ordered Bi2Se1.5S1.5 in Pmc21 by HSE06 → calculated smallest direct gap 1.70 eV
ordered Mg0.5Zn0.5S in P-4m2 by HSE06 → calculated smallest direct gap 3.81 eV
In3AsP2 in Cc by HSE06 → calculated smallest direct gap 1.07 eV, calculated Eg^SOC 1.01 eV
Mg2InSbO6 in R3 by HSE06 → calculated smallest direct gap 4.17 eV
palmierite-type Ba3Nb2O8 by HSE06 → calculated smallest direct gap 6.22 eV
Ba3(AsO4)2 in R-3m by HSE06 → calculated smallest direct gap 6.49 eV
Cu2MoO5 in C2/m by HSE06 → calculated smallest direct gap 3.16 eV
CaC2S2O6F6 in R-3 by HSE06 → calculated smallest direct gap 8.72 eV
Ca2Pt3O8 in R-3m by HSE06 → calculated smallest direct gap 3.07 eV
γ-Pb3V2O8 by HSE06 → calculated smallest direct gap 4.36 eV
Ba3ZnTa2O9 in P-3m1 by r2SCAN → calculated smallest direct gap 4.17 eV
MgZrO3 in R3c by HSE06 → calculated smallest direct gap 6.46 eV, calculated Eg^SOC 6.44 eV
AlGeTe3 in R-3 by HSE06 → calculated smallest direct gap 1.83 eV, calculated Eg^SOC 1.48 eV
ordered Mg0.5Hg0.5SnP2 in I-4 by HSE06 → calculated smallest direct gap 1.29 eV, calculated Eg^SOC 1.26 eV
MgGa2GeO6 in P21/c by HSE06 → calculated smallest direct gap 4.10 eV, calculated Eg^SOC 4.10 eV
phoenicochroite (Pb2CrO5) by HSE06 → calculated smallest direct gap 2.86 eV
AgCuGa2Se4 in I-4 by r2SCAN → calculated smallest direct gap 0.58 eV
Ba2CaP2 in P21/c by HSE06 → calculated smallest direct gap 2.18 eV, calculated Eg^SOC 2.18 eV
SrMnO3 in Pm-3m by r2SCAN → calculated smallest direct gap 0.96 eV; vs observed: SrMnO3 (4H hexagonal perovskite, P63/mmc): band gap 2.5 eV (film, UV-Vis transmission)
RbY(SeO3)2 in Pnma by HSE06 → calculated smallest direct gap 5.77 eV, calculated Eg^SOC 5.74 eV
ZnCN2 in I-42d by HSE06 → calculated smallest direct gap 5.30 eV
HfSi2O6 in C2/c by HSE06 → calculated smallest direct gap 7.52 eV
La3AlO6 in Cmc21 by HSE06 → calculated smallest direct gap 5.85 eV, calculated Eg^SOC 5.79 eV
ordered Mg0.2Zn0.8Se in I-4 by HSE06 → calculated smallest direct gap 2.65 eV, calculated Eg^SOC 2.51 eV